First-principles data

compound & space group & system & experimental value & method & remark & result \\
\hline
FrAg3S2 & P-3m1 & - & - & PBE0 & - & threshold energy for strong absorption (10 per micrometer) 4.025 eV; reflectivity at 589 nm 12.85 %; refractive index n (λ = 589 nm) 2.117; extinction coefficient k at 589 nm 0.000; refractive index n (λ = 193 nm) 1.909; extinction coefficient k at 193 nm 1.942 \\
aluminum zirconium tantalum oxide AlZrTaO$_6$ & P4$_2$nm & (1 0 0) face, 7.0 Å thick & - & DFT-r2SCAN & - & electron affinity χ 4.3 eV \\
MnSbO4 & P2/c & - & - & DFT-PBEsol & - & K$_0$ 177 GPa \\
m-ZrO$_2$(1 1 0) surface & - & 7.3 Å thick & bulk ZrO2 (P21/c): band gap 5.5 eV & DFT-PBEsol & - & calculated energy gap 3.8 eV \\
BaMgAsH & P4/nmm & neutral H vacancy, 32-atom cell & - & DFT-HSE06 & - & calculated largest energy gap near the Fermi level 1.430 eV; calculated highest occupied to lowest unoccupied eigenvalue gap 0.319 eV; total spin magnetic moment of the cell 1 Bohr magnetons; maximum local spin moment 0.029 Bohr magnetons \\
Nb-Co-Au compound NbCo$_4$Au & F$\bar{4}$3m & neutral Au-on-Nb antisite defect, 24-site supercell, all Δμ = 0 relative to the elemental phases & - & DFT-PBEsol & - & formation energy 2.5 eV \\
Ru-Rh-Co compound Ru$_3$Rh$_2$Co$_5$ & P3m1 & Au incorporated on the Co sublattice (site 3 of 5), with 20% gold & - & DFT-PBEsol & doubtful: two programs disagree under PBEsol & density of states within about 0.4 eV of the Fermi energy 1.200 states/eV per atom; total spin magnetic moment of the cell 5.465 Bohr magnetons \\
manganese aluminum silicide MnAlSi & Pnma & - & - & DFT-PBEsol & - & cell parameter a 6.024 Å; lattice parameter b 3.024 Å; lattice constant c 7.812 Å; ρ 5.134 g/cm^3; nearest-neighbor distance averaged over all atoms 2.435 Å; minimum interatomic distance 2.423 Å \\
MgZn3S3Te & Pm & Li substituting for Zn (site 3 of 3), 16.7% Li & - & mBEEF & doubtful: the k-mesh, or the interpolation on it, may be too coarse & total spin magnetic moment of the cell 0.500 Bohr magnetons; maximum local spin moment 0.132 Bohr magnetons \\
Sr2AlNbO6 & Fm-3m & Ru substituting for Nb, 1 in 4 & - & DFT-HSE06 & doubtful & calculated largest energy gap near the Fermi level 2.685 eV \\
I & P2/c & neutral interstitial H atom, cell size N$_{atoms}$ = 32 & - & MS1 & - & total spin magnetic moment of the cell 1 Bohr magnetons; maximum local spin moment 0.228 Bohr magnetons \\
W3Cu2Al4 & C2/m & - & - & SevenNet-l3i5 (machine-learned potential) & - & cell volume per atom 15 Å^3/atom \\
YRhGe & Pnma & (110) surface, 3.6 Å film & - & DFT-PBEsol & - & density of states within about 0.2 eV of the Fermi energy 0.879 states/eV per atom \\
Co-Zn-Sn compound CoZnSn & - & slab cut parallel to the (100) plane, thickness t ≈ 10 Å (ordered-cell indices), Mn substitution at the outermost Co sites & - & PBEsol+DMFT & - & calculated energy gap 0.0 eV \\
sodium iridium sulfide NaIrS$_2$ & P$\bar{3}$m1 & (11$\bar{2}$0) face, 3.6 Å thick & - & PET-OMat-S+D3(BJ) (machine-learned potential) & - & surface energy per unit area 1.1 J/m² \\
ordered Sn$_{0.4}$Si$_{0.2}$Ge$_{0.4}$(1 1 0) surface & C2/m & 9.7 Å thick & - & vdW-DF-cx & - & calculated energy gap 0.0 eV \\
Li$_2$MgGeTe$_4$ & I$\bar{4}$ & neutral Li vacancy defect (site 2 of 2), 32-site supercell, all Δμ = 0 relative to the elemental phases & - & r²SCAN+SOC & doubtful: it includes the strain energy of another functional's geometry & formation energy 2.7 eV \\
Ba-In-Bi compound Ba$_2$In$_3$Bi$_2$ & - & slab cut parallel to the (100) plane, thickness t ≈ 12 Å (ordered-cell indices), Pb substitution at the outermost Bi sites & - & DFT-PBEsol & - & vacuum work function 3.0 eV \\
Pt-Cu compound Pt$_7$Cu$_5$ & Pmm2 & Co incorporated on the Pt sublattice (site 5 of 5), with 14.3% cobalt & - & DFT-PBEsol & - & density of states within about 0.4 eV of the Fermi energy 0.809 states/eV per atom; spin polarisation in the vicinity of the Fermi level -26.48 %; total spin magnetic moment of the cell 2.404 Bohr magnetons; maximum local spin moment 1.873 Bohr magnetons \\
Nb-Ir compound NbIr$_8$ & I4/mmm & - & - & DFT-HSE06 & - & density of states within about 0.2 eV of the Fermi energy 0.635 states/eV per atom \\
In4AlN5 & I-4m2 & (100) surface, 6.9 Å film & - & DFT-HSE06 & doubtful: the cells may differ in a second way, such as a distortion that only some of them made, so their differences needn't come from the stated change & calculated energy gap 1.4 eV \\
iron aluminum germanide Fe$_2$AlGe & P4/mmm & - & - & HISS & - & density of states within about 0.4 eV of the Fermi energy 0.237 states/eV per atom; spin polarisation in the vicinity of the Fermi level -33.08 %; maximum local spin moment 0.675 Bohr magnetons \\
Sc-Au-In compound ScAuIn & P6$_3$/mmc & (10$\bar{1}$0) face, 8.3 Å thick & - & SOGGA & - & density of states within about 0.2 eV of the Fermi energy 0.654 states/eV per atom \\
Y-Au-In compound YAuIn & P$\bar{6}$2m & (10$\bar{1}$0) face, 19.8 Å thick & - & r²SCAN+SOC & - & vacuum work function 3.5 eV \\
ScSCl & Pmmn & - & - & HSE06+D3 & - & cell volume per atom 24 Å^3/atom \\
thallium telluride TlTe & C2/c & Cd incorporated on the Tl sublattice, 1 out of 16 & - & HISS & doubtful & density of states within about 0.4 eV of the Fermi energy 0.118 states/eV per atom \\
CsSnTe2S & P-1 & - & - & r²SCAN+D3(BJ) & doubtful: it includes the strain energy of another functional's geometry & formation enthalpy -0.7 eV/atom \\
cesium palladium sulfide Cs$_2$PdS$_2$ & Immm & (0 1 0) face, 7.4 Å thick & - & DFT-HSE06 & - & nearest-neighbor distance averaged over all atoms 2.713 Å; z$_{max}$ − z$_{min}$ of the slab's atomic positions 5.797 Å; minimum interatomic distance 2.385 Å \\
tantalum telluride TaTe$_2$ & P$\bar{6}$m2 & - & TaTe2 (C2/m): band gap 0 eV (metallic, no gap) & rVV10 & - & calculated energy gap 0.0 eV \\
titanium niobium aluminum carbide TiNb$_7$Al$_4$C$_4$ & P3m1 & Ge incorporated on the C sublattice (site 2 of 4), with 6.25% germanium & - & DFT-HSE06 & - & density of states within about 0.4 eV of the Fermi energy 0.290 states/eV per atom \\
La-Cu-Ga-Sn compound La$_2$Cu$_4$Ga$_3$Sn & P$\bar{4}$m2 & neutral Cu-on-Ga antisite defect (5-fold site), 30-site supercell, all Δμ = 0 relative to the elemental phases & - & r²SCAN+SOC & doubtful: it includes the strain energy of another functional's geometry & formation energy 1.3 eV \\
ZnSiP$_2$ & Fdd2 & - & ZnSiP2 (I-42d): density 3.39 g/cm³ (X-ray) & DFT-HSE06 & - & cell parameter a 7.635 Å; lattice parameter b 7.636 Å; lattice constant c 10.46 Å; ρ 3.387 g/cm^3; nearest-neighbor distance averaged over all atoms 2.283 Å; mean interatomic distance between silicon and its 4 nearest neighbouring atoms 2.251 Å \\